{"formula": "Ga₄As₃Bi", "sg": "#25", "case": "external pressure of 8 GPa", "xc": "DFT (PBEsol)", "volume [Å³/atom]": 22.2}
{"formula": "C", "sg": "Fd-3m", "case": "-1.5% biaxial strain in the (001) plane, other dimensions held", "xc": "DFT (PBE)", "lowest optical phonon at the zone centre (negative if imaginary) [cm⁻¹]": 1324, "mean electronic relative permittivity": 5.813, "long-wavelength refractive index (mean over directions)": 2.411, "observed": "unstrained C (diamond, Fd-3m): electronic permittivity = 5.7, refractive index = 2.419 (visible)"}
{"formula": "B1 ZnTe", "xc": "DFT (PBE)", "density of states within about 0.2 eV of the Fermi level [states/eV per atom]": 0.484, "mean Fermi velocity [10⁵ m/s]": 6.610}
{"formula": "D022 Al₃Ti", "sg": "#139", "case": "external pressure of 1.5 GPa", "xc": "DFT (PBEsol)", "lattice constant a [Å]": 3.799, "lattice constant c [Å]": 8.517, "density [g/cm³]": 3.479, "mean distance to the nearest neighbour [Å]": 2.687, "shortest distance from Ti to its first shell of neighbours [Å]": 2.687, "longest distance from Ti to its first shell of neighbours [Å]": 2.854, "observed": "Al3Ti (I4/mmm) at ambient pressure: a = 3.846, c = 8.607 Å, density = 3.4 g/cm³"}
{"formula": "rock-salt HfC", "xc": "DFT (PBE)", "volume [Å³/atom]": 12.6}
{"formula": "niobium nitride (Nb₃N₅)", "sg": "#63", "xc": "DFT (PBE)", "electron effective mass [m_e]": 0.39}
{"formula": "GaAlPAs", "sg": "R3m", "xc": "DFT (PBEsol)", "electron effective mass [m_e]": 0.12}
{"formula": "CoPtTe2", "sg": "P-3m1", "xc": "PET-OMat-S (machine-learned potential)", "formation energy [eV/atom]": -0.14}
{"formula": "LaCo2As2", "sg": "I4/mmm", "case": "+3% biaxial strain in the (001) plane, other dimensions held", "xc": "DFT (PBEsol)", "mean distance to the nearest neighbour [Å]": 2.540, "shortest distance from As to its first shell of neighbours [Å]": 2.358, "longest distance from As to its first shell of neighbours [Å]": 2.358}
{"formula": "GeSb", "sg": "P4/mmm", "xc": "DFT-LDA", "remark": "doubtful", "energy relative to the rocksalt structure [meV/atom]": 102.5}
{"formula": "CaBe2Ge2-type Ni₂ThP₂", "case": "biaxially strained by +1.5% in the (100) plane", "xc": "r2SCAN meta-GGA", "lattice constant c [Å]": 9.091, "density [g/cm³]": 8.911, "mean distance to the nearest neighbour [Å]": 2.445, "shortest distance from P to its first shell of neighbours [Å]": 2.269, "longest distance from P to its first shell of neighbours [Å]": 2.386, "strain normal to the (100) plane [%]": -1.487, "observed": "unstrained Ni2ThP2 (P4/nmm): a = 4.085, c = 9.08 Å (Guinier X-ray powder diffraction)"}
{"formula": "Ti3SiO8", "sg": "C2/m", "case": "+1.6% biaxial strain in the (001) plane", "xc": "DFT (PBE)", "electron effective mass [m_e]": 0.94}
{"formula": "tantalum germanide (Ta₃Ge₅)", "sg": "#47", "xc": "PET-OMat-S (machine-learned potential)", "lowest optical phonon at the zone centre (negative if imaginary) [cm⁻¹]": 36.13}
{"formula": "lanthanum aluminum oxide (LaAlO₃)", "sg": "#140", "xc": "DFT (PBE)", "remark": "doubtful: it includes the strain energy of another functional's geometry", "formation energy [eV/atom]": -3.23, "observed": "La2Al2O6 (R-3c): formation enthalpy = -3588 kJ/mol (298 K)"}
{"formula": "fcc Ni", "xc": "r2SCAN meta-GGA", "elastic Debye temperature [K]": 513.7, "observed": "Debye temperature = 390 K (fcc)"}
{"formula": "cesium potassium hafnium fluoride (CsKHfF₆)", "sg": "#156", "case": "with the lattice vectors of CsRbHfF₆", "xc": "r2SCAN meta-GGA", "computed smallest direct gap [eV]": 8.101}
{"formula": "WGeO₄", "sg": "#123", "xc": "DFT (PBE)", "density [g/cm³]": 8.941, "mean distance to the nearest neighbour [Å]": 2.112, "lattice constant a [Å]": 3.461, "lattice constant c [Å]": 4.970}
{"formula": "antifluorite Na2S", "sg": "Fm-3m", "xc": "DFT (PBEsol)", "formation energy [eV/atom]": -1.08, "observed": "formation enthalpy = -372 kJ/mol (cubic, 298 K)"}
{"formula": "Bi2Te3", "sg": "R-3m", "xc": "PBE+D3(BJ)", "lowest optical phonon at the zone centre (negative if imaginary) [cm⁻¹]": 42.09}
{"formula": "yttrium gallium nitride (YGa₅N₆)", "sg": "#10", "xc": "PET-OMAD-S (machine-learned potential)", "volume [Å³/atom]": 10.3}
{"formula": "h-BN", "sg": "#194", "case": "biaxially strained by -0.75% in the (0001) plane", "xc": "non-SCC DFTB+LJ (tight binding)", "remark": "doubtful", "hole mass (harmonic mean over directions) [m_e]": 0.922}
{"formula": "ordered Ge₁.₅Si₁.₅N₄", "sg": "#6", "case": "biaxially strained by +2% in the (100) plane", "xc": "DFT (PBE)", "longest distance from Ge to its first shell of neighbours [Å]": 1.893, "strain normal to the (100) plane [%]": -1.594}
{"formula": "TaSi₄C₅", "sg": "#160", "xc": "TPSS", "computed band gap [eV]": 0.00}
{"formula": "copper iron tin sulfide (Cu₂FeSnS₄)", "sg": "#121", "case": "+4.5% [110] uniaxial strain, lateral dimensions fixed", "xc": "DFT (PBE)", "density of states within about 0.2 eV of the Fermi level [states/eV per atom]": 0.342, "spin polarisation near the Fermi level [%]": -61.76, "largest spin moment on one atom [μB]": 3.113, "energy relative to the unstrained cell [meV/atom]": 13.13, "uniaxial stress, positive in tension [GPa]": 4.624}